First-principles data

1. PdNi₃Si₈ in Cmmm: MACE-MPA-0 (machine-learned potential) (remark: without LO-TO splitting) ω_max(Γ) 317 1/cm
2. SnSi₅Ge₆ in Pmm2: DFT-HSE06 (remark: doubtful: the step to a band edge, which was taken from another method's bands, may not hold here) computed lowest direct bandgap 0.798 eV
3. Ta₃NbC₄ in I4/mmm, uniaxially strained by -2.25% along [100], zero transverse strain: DFT-PBEsol average nearest-neighbour interatomic distance 2.170 Å, shortest center-to-vertex distance in the Nb coordination polyhedron 2.170 Å, distance from niobium to the furthest atom in its first coordination sphere 2.235 Å
4. monoclinic NiP2 in C2/c: MACE-MPA-0+D3(BJ) (machine-learned potential) lowest zone-center optical phonon frequency (negative if imaginary) 166.1 1/cm
5. Al3B3N5As in P3m1, on the lattice of Al3B3N5P: rev-vdW-DF2 average nearest-neighbour interatomic distance 1.762 Å, average of the 3 shortest interatomic distances from the As site 2.052 Å
6. ferroelectric LiNbO3 in R3c, -3% uniaxial strain along [1-100]: MACE-MPA-0+D3(BJ) (machine-learned potential) V/N 11 A^3/atom [experiment: unstrained LiNbO3 (R3c): volume 10.55 Å³/atom (diffraction)]
7. La₂Ti₂O₅Te in P4/mmm: MACE-MPA-0 (machine-learned potential) (remark: without LO-TO splitting) ω_max(Γ) 628 1/cm
8. CdCl2 in R-3m: DFT-r2SCAN computed lowest direct bandgap 4.072 eV [experiment: band gap 6.4 eV (single crystal, near-normal-incidence reflectance)]
9. MnPb in P2₁3: DFT-r2SCAN (remark: doubtful: it includes the strain energy of another functional's geometry) formation energy from the elements 0.3 eV/atom
10. β-indium monoselenide, pressure: 2 GPa: PBE+D4 lowest zone-center optical phonon frequency (negative if imaginary) 16.07 1/cm
11. HfPtSn in F-43m: DFT (LDA) lowest zone-center optical phonon frequency (negative if imaginary) 157.9 1/cm
12. HfWSiC in Pmmm: DFT-r2SCAN V/N 14 A^3/atom
13. Li₄Na₂HgPb in P4/mmm, +0.8% biaxial strain parallel to (001): PET-OMAD-S (machine-learned potential) V/N 21 A^3/atom
14. Ti3VSi4 in Pmmm, +1.5% biaxial strain in the (010) plane: MACE-MPA-0 (machine-learned potential) V/N 14 A^3/atom
15. MgZnO2 in P-3m1: DFT-r2SCAN directionally averaged hole effective mass (harmonic mean) 1.310 m_0
16. AlB₃N₃P in Pmm2, pressure: 4.5 GPa: GW (G0W0 from PBEsol) computed lowest direct bandgap 1.836 eV
17. Fe₄Co in Fmmm, [100]–[010] shear strain: +6.75%: RPBE total magnetic moment per atom 2.3 μB/atom
18. Al₃InN₄ in P4̄3m: DFT-HSE06 computed lowest direct bandgap 3.699 eV
19. Ti₃Nb in Pm3̄m: DFT-PBEsol N(E) within ~0.2 eV of EF 1.605 states/eV per atom, mean Fermi velocity ⟨vF⟩ 3.367 10⁵ m/s
20. RbKNb₂O₆ in P4/mmm, -0.8% uniaxial deformation along [001]: DFT-r2SCAN cell length a 5.691 Å, c-axis lattice parameter 3.986 Å, mass per unit volume 5.227 g/cc, average nearest-neighbour interatomic distance 2.168 Å, shortest center-to-vertex distance in the Rb coordination polyhedron 2.845 Å, distance from rubidium to the furthest atom in its first coordination sphere 2.846 Å
21. β-cobalt: RPBE N(E) within ~0.2 eV of EF 1.209 states/eV per atom, mean Fermi velocity ⟨vF⟩ 3.655 10⁵ m/s, spin polarisation in the vicinity of the Fermi level -74.66 %, G_VRH 92.55 GPa, Young's modulus (Voigt–Reuss–Hill average) 238.7 GPa, second-order elastic constant C11 261.5 GPa [experiment: Young's modulus 199.7 GPa (β (fcc), 298 K), C11 225 GPa (298 K); Co (P63/mmc): shear modulus 74.82 GPa (polycrystal, 298 K)]
22. In₂S₃ (indium sulfide) in R3̄: PET-OMat-S (machine-learned potential) V/N 24 A^3/atom [experiment: In2S3 (R-3c): volume 21.83 Å³/atom (diffraction)]
23. Pb₅SSe₄ in I4/mmm, -1.5% biaxial strain parallel to (110): DFT-PBEsol V/N 27 A^3/atom
24. InGaPAs in R3m, +2.4% biaxial strain parallel to (0001): DFT-PBEsol V/N 25 A^3/atom
25. delta′-dititanium nitride in I4₁/amd: PW91 (remark: doubtful: it includes the strain energy of another functional's geometry) formation energy from the elements -1.5 eV/atom [experiment: Ti2N (P42/mnm): formation enthalpy -397.4 kJ/mol (handbook value quoted as experimental)]
26. LaBiAl₂O₆ in I4̄2m, (001) biaxial strain, ε∥ = +3.6%, ε⊥ = 0: DFT-r2SCAN computed lowest direct bandgap 2.874 eV
27. GaAlSb₂ in P3m1: PET-MAD-S 1.6 (machine-learned potential) V/N 29 A^3/atom
28. hexagonal Ta5Si3 in P63/mcm, +2% biaxial strain in the (0001) plane: DFT-PBEsol computed E_gap 0.0 eV [experiment: unstrained Ta5Si3 (hexagonal, P63/mcm): band gap 0 eV (metallic, no gap)]
29. CdZnSe₂ in P4̄m2, (001) biaxial strain, ε∥ = +3%, ε⊥ = 0: HSE06@PBE computed lowest direct bandgap 1.477 eV [experiment: unstrained CdZnSe2 (alloy, F-43m): band gap 2.1 eV (experimental value quoted from Adachi's 2009 compilation)]
30. EuZn₂Ge₂ in P4/nmm, +1.5% biaxial strain parallel to (110): DFT-PBEsol max. atomic spin moment ms 6.552 Bohr magnetons, ΔE vs. the undeformed cell 3.433 meV atom⁻¹, half-trace of the in-plane stress tensor (compression negative) 2.088 GPa
31. CrSi (chromium monosilicide) in P6₃/mmc, moments aligned ferromagnetically: DFT-PBEsol total magnetic moment per atom 0.9 μB/atom
32. In₂CTe in R3m, +1% biaxial strain parallel to (0001): DFT-PBEsol ΔE vs. the undeformed cell 1.660 meV atom⁻¹, half-trace of the in-plane stress tensor (compression negative) 1.333 GPa